According to DFT-HSE06, RbKMg2P2 (No. 99) has a calculated smallest direct gap of 2.425 eV.

According to DFT-HSE06, Ga2AlPSb2 (No. 44) has a calculated smallest direct gap of 0.942 eV.

At the DFT-r2SCAN level, MgHgS2 (No. 122) shows a calculated smallest direct gap of 1.697 eV.

Measurements on CdIn2Se4 (pseudocubic, P-42m) find a smallest direct gap of 1.72 eV (300 K, optical). According to DFT (LDA), cadmium indium selenide (No. 121) has a calculated smallest direct gap of 0.599 eV.

At the DFT-HSE06 level, RbTlIn2Cl4 (No. 10) (+3.6% biaxial strain in the (010) plane, other dimensions held) shows a calculated smallest direct gap of 3.141 eV.

When ZnTe (F-43m) is measured, the band gap is 2.26 eV. At the GW (G0W0 from PBE) level, zinc telluride (No. 164) shows a calculated smallest direct gap of 1.718 eV.

According to DFT-HSE06, YTlGeCl6 (P312) has a calculated smallest direct gap of 4.827 eV and a hole mass (harmonic mean over directions) of 2.203 m_e.

According to DFT-PBEsol, HgMg5S3Se3 (No. 156) has a calculated smallest direct gap of 1.236 eV.

According to DFT-HSE06, RbZnAs (No. 129) (on the lattice of KZnAs) has a calculated smallest direct gap of 0.666 eV.

At the LAK level, In2Al2P3As (No. 160) shows a calculated smallest direct gap of 1.813 eV.

When LuVO4 (I41/amd) at ambient pressure is measured, the band gap is 3.76 eV (optical absorption). According to DFT-HSE06, scheelite-type lutetium vanadate (No. 88) (at 10 GPa) has a calculated smallest direct gap of 4.365 eV.

According to DD-RSH-CAM, LaLuSe3 (No. 62) has a calculated smallest direct gap of 3.296 eV.

According to vdW-DF3-opt2, CaN2Cl2 (No. 12) (+2.4% biaxial strain in the (001) plane) has a calculated smallest direct gap of 5.364 eV.

According to HSE12, Cd2La2CuAgP4 (Cm) has a calculated smallest direct gap of 1.112 eV and a hole mass (harmonic mean over directions) of 0.245 m_e.

At the DFT-PBEsol level, Rb2TiBr4I2 (C2/m) shows a calculated smallest direct gap of 1.153 eV.

According to rev-vdW-DF2, AlB2N3 (No. 8) (at 7.5 GPa) has a calculated smallest direct gap of 3.242 eV.

At the N12-SX level, GaAlAsSb (No. 160) (-1% biaxial strain in the (0001) plane) shows a calculated smallest direct gap of 0.283 eV.

At the DFT (LDA) level, Cs2LiInCl6 (No. 225) shows a calculated smallest direct gap of 2.666 eV.

At the r2SCAN+D3(BJ) level, NaInTe2 (No. 164) shows a calculated smallest direct gap of 1.129 eV.

At the revM06 level, Ga3AlPAs3 (No. 25) shows a calculated smallest direct gap of 3.321 eV.

Experiment gives unstrained LiGaSe2 (Pna21) a band gap of 3.13 eV (295 K, optical transmittance). According to PBE0, lithium selenogallate (No. 115) (on the lattice of LiGaS2) has a calculated smallest direct gap of 3.636 eV.

Experiment gives unstrained SrY2O4 (Pnma) a band gap of 6.1 eV (vacuum-ultraviolet reflectance). At the DFT-r2SCAN level, strontium yttrate (No. 63) (on the lattice of SrSc2O4) shows a calculated smallest direct gap of 3.573 eV.

In experiments on unstrained CdTe (F-43m), the band gap is 1.4 eV (298 K, direct). According to DD-RSH-CAM, cadmium(II) telluride (+1% biaxial strain in the (110) plane) has a calculated smallest direct gap of 1.621 eV.

According to DFT-PBEsol, BaZnPt2O6 (No. 38) has a calculated smallest direct gap of 0.957 eV.

At the TASK level, Ga4AlP4Sb (No. 44) (-3% biaxial strain in the (001) plane) shows a calculated smallest direct gap of 1.514 eV.

According to N12-SX, MgSnSe2 (No. 164) (on the lattice of MgGeSe2) has a calculated smallest direct gap of 0.592 eV.

At the DFT-HSE06 level, Cd3Hg2S4Te (No. 44) (+3% biaxial strain in the (100) plane, other dimensions held) shows a calculated smallest direct gap of 0.472 eV.

At the DFT-HSE06 level, K3HF2 (No. 164) shows a calculated smallest direct gap of 5.757 eV.

At the DFT-HSE06 level, AlBP2 (Pmn21) (+1.5% uniaxial strain along [100]) shows a calculated smallest direct gap of 1.369 eV.

As measured, CdI2 (P63mc) has a smallest direct gap of 3.8 eV (at an unstated temperature, by optical reflectivity, on a single crystal). According to evGW0@r2SCAN, 6H-cadmium(II) iodide (No. 156) has a calculated smallest direct gap of 4.077 eV.

At the DFT-HSE06 level, NaAuBaTeSe (No. 3) (-2.4% uniaxial strain along [010], other dimensions held) shows a calculated smallest direct gap of 3.075 eV.

At the AM05 level, Mg2SrBr6 (P-62m) shows a calculated smallest direct gap of 2.232 eV.